DFT results

rev-vdW-DF2 run on alpha-SnSe [Pnma], sheet, 2 layers finished: E_vac − E_VBM = 4.54 eV; vs expt.: SnSe (orthorhombic (GeS-type, Pnma)): ionisation energy 4.92 eV ((100) face, XPS secondary cut-off)